Compound & Space group & Case & Theory & Cell volume per atom [Å3/atom] & measured \\
\hline
WSTe & P-6m2 & +1.2% uniaxial strain along [11-20] & MACE-MPA-0+D3(BJ) (machine-learned potential) & 21 & - \\
orthorhombic HgSO₄ & Pmn2₁, No. 31 & - & SevenNet-l3i5 (machine-learned potential) & 14 & volume = 12.65 Å³/atom (diffraction) \\
face-centered cubic Pt & - & - & PET-OMAD-S (machine-learned potential) & 15 & volume = 15.08 Å³/atom (diffraction) \\
monoclinic ordered Sn₀.₂₅Ge₀.₇₅S & Pm, No. 6 & - & rev-vdW-DF2 & 22 & - \\
orthorhombic Sb₃InO₄Se₂ & Amm2, No. 38 & under 16 GPa pressure & DFT (PBEsol) & 14 & - \\
wurtzite SiC & - & - & rev-vdW-DF2 & 10 & volume = 10.34 Å³/atom (diffraction) \\
tetragonal lithium manganese vanadium fluoride (LiMnVF₆) & P4₂nm, No. 102 & - & MACE-MPA-0 (machine-learned potential) & 13 & volume = 11.72 Å³/atom (293 K, diffraction) \\
rhombohedral rhodium lead sulfide (Rh₃Pb₂S₂) & R3̄m, No. 166 & (0001)-plane biaxial strain: +2% & MACE-MPA-0 (machine-learned potential) & 20 & - \\
Hf2CN & R-3m & +0.5% biaxial strain in the (0001) plane & MACE-MPA-0 (machine-learned potential) & 12 & - \\
tetragonal sodium silver selenide (NaAgSe) & P4/nmm, No. 129 & (001)-plane biaxial strain: -1.5% & MACE-MPA-0 (machine-learned potential) & 22 & - \\
monoclinic Ge₂Si & C2/m, No. 12 & (010)-plane biaxial strain: +1% & PET-OMAD-S (machine-learned potential) & 22 & - \\
trigonal ordered WS₁.₅Te₀.₅ & P3m1, No. 156 & under uniaxial strain of -2.4% in the [11̄00] direction & SevenNet-l3i5+D3(BJ) (machine-learned potential) & 19 & - \\
cubic rubidium potassium platinum iodide (RbKPtI₆) & F4̄3m, No. 216 & under uniaxial strain of -0.75% in the [111] direction & MACE-MPA-0 (machine-learned potential) & 42 & - \\
A7 Sb & - & - & PET-OMAD-S (machine-learned potential) & 30 & volume = 29.99 Å³/atom (78 K, diffraction) \\
hexagonal hafnium molybdenum nitride (HfMoN₂) & P6̄m2, No. 187 & - & DFT (PBEsol) & 11 & - \\
MgZnSe2 & R3m & +3% uniaxial strain along [0001] & DFT (PBE) & 26 & - \\